Calculations on a two-dimensional crystal of CdMnBr2Cl2 with WC yield a calculated VBM–CBM gap of 1.98 eV.
With WC, we obtain for marcasite-type OsP2 a calculated VBM–CBM gap of 0.75 eV. Experimentally, it has a band gap of 1.13 eV (powder, 298 K, diffuse reflectance).
Calculations on the Si2CGe(100) surface (Pmn21, #31) (8.5 Å slab) with DFT-PBEsol yield a calculated VBM–CBM gap of 0.32 eV.
Calculations on the Ga2Al2PN3(110) surface (Fmm2, #42) (7.2 Å slab) with HSE06@PBE yield a calculated VBM–CBM gap of 1.23 eV.
Calculations on the rock-salt CsI(110) surface (11.1 Å slab) with HSE06@PBE yield a calculated VBM–CBM gap of 4.36 eV. Experiment gives CsI (Pm-3m) a band gap of 6.14 eV (at 9 K, by three-photon spectroscopy, on a single crystal).
Calculations on InGaSe2 (Pm, #6) with HSE06+D3(BJ) yield a calculated VBM–CBM gap of 1.22 eV.
With SCAN, we obtain for 4H-SiC (P63mc) a calculated VBM–CBM gap of 2.59 eV. In experiments on it, the band gap is 3.26 eV (4H, indirect).
With DFT-r2SCAN, we obtain for SiSn (P-6m2, #187) a calculated VBM–CBM gap of 0.37 eV.